formula & space group & system & measured & functional & remark & highest Γ-point phonon frequency [cm⁻¹] \\
\hline
tetragonal zirconium nickel phosphide ZrNi₂P₂ & I4/mmm & -1% equibiaxial strain in (100) & - & DFT-HSE06 & without LO-TO splitting & 504 \\
CsRb3H4Se4 & P1 & -3% uniaxial strain along [100], other dimensions held & - & DFT-PBEsol & without LO-TO splitting & 2279 \\
trigonal Hg₂Mg₄SeTe₅ & P3m1 & - & - & PET-OMat-S (machine-learned potential) & without LO-TO splitting & 285 \\
tetragonal intermetallic YScCu₂ & P4/mmm & - & - & PET-MAD-S 1.6 (machine-learned potential) & without LO-TO splitting & 218 \\
trigonal Ge₃N₄ & P31c & under uniaxial strain of -1.2% in the [112̄0] direction & unstrained Ge3N4 (Fd-3m): highest zone-centre phonon 854 cm⁻¹ (polycrystal, Raman) & DFT-r2SCAN & without LO-TO splitting & 907 \\
zinc-blende SiGe & F4̄3m & - & Si0.5Ge0.5 (diamond-type random alloy, Fd-3m): highest zone-centre phonon 490 cm⁻¹ (film, 300 K, Raman scattering) & DFT-r2SCAN & without LO-TO splitting & 416 \\
orthorhombic SrMn₂NAs & Cmcm & same cell size and shape as CaMn₂NAs & - & SevenNet-l3i5 (machine-learned potential) & without LO-TO splitting & 712 \\
trigonal RaMgPH & P3m1 & +0.5% equibiaxial strain in (0001) & - & PET-MAD-S 1.6+D3(BJ) (machine-learned potential) & without LO-TO splitting & 1040 \\
rhombohedral cesium rubidium nickel hydride Cs₂RbNi₃H₉ & R3̄m & - & - & MACE-MPA-0 (machine-learned potential) & without LO-TO splitting & 1363 \\
trigonal calcium beryllium zinc telluride CaBeZnTe₃ & P3m1 & - & - & DFT-PBEsol & without LO-TO splitting & 448 \\
Cd3SnTe4 & I-42m & - & - & PET-OMat-S (machine-learned potential) & without LO-TO splitting & 132 \\
orthorhombic TaNb₃AsBi₃ & Pmm2 & - & - & DFT-r2SCAN & without LO-TO splitting & 237 \\